Compound, Symmetry, expt., Theory, Volume per atom [Å3/atom]
Ga₂Au₃Pd₂, "C2/m, monoclinic", -, r²SCAN, 16.1
Hg3ZnSe4, I-42m, -, r²SCAN+rVV10, 27.2
ZnAu₂Y, "Fm-3m, cubic", -, r²SCAN, 19.5
BiLa₃K₄S₈, "R-3m, rhombohedral", -, r²SCAN+rVV10, 28.2
AcMg₃Cs₂F₁₂, "R-3m, rhombohedral", -, r²SCAN, 16.1
CoBa₂N₂, "I4/mmm, tetragonal", -, r²SCAN, 22.0
Cs5AmO6, C2/m, -, r²SCAN, 23.5
Sn₄MgSe₅, "R-3m, rhombohedral", -, r²SCAN+rVV10, 25.7
ZnCdTe₂, "P3m1, trigonal", -, r²SCAN+rVV10, 31.3
ScRb₂Si₄O₁₀F, "I4/m, tetragonal", "volume 14.63 Å³/atom (298 K, diffraction)", r²SCAN, 14.8
CoCs₃Cl₅, "I4/mcm, tetragonal", volume 33.52 Å³/atom (diffraction), r²SCAN+U+rVV10, 33.1
YbOCl, "R-3m, rhombohedral", -, r²SCAN+rVV10, 18.2
La₂OS₂, "P2₁/c, monoclinic", -, r²SCAN, 22.8
BiNaRbCs, "P-3m1, trigonal", -, r²SCAN+rVV10, 44.5
C₅H₁₂MgN₂O₉, "P-1, triclinic", -, r²SCAN+rVV10, 8.6
RhRa₄I₄, "C2/m, monoclinic", -, r²SCAN+rVV10, 47.5
TaCr₃Ag₂S₈, "Pmna, orthorhombic", -, r²SCAN, 19.3
MoNi5, P-62m, -, r²SCAN, 11.2
Pd4BiAs2, P42/mnm, -, r²SCAN, 17.8
Au₂Ba₃Sb₂, "C2/m, monoclinic", -, r²SCAN+rVV10, 33.9
Mo₂TiSi₆, "C222, orthorhombic", -, r²SCAN, 13.5
ScMn2Ga4, I4/mmm, -, r²SCAN, 15.6
Au2HfTe3, C2/m, -, r²SCAN+rVV10, 26.8
Al₆Au₁₂Cu, "R-3, rhombohedral", -, r²SCAN, 17.0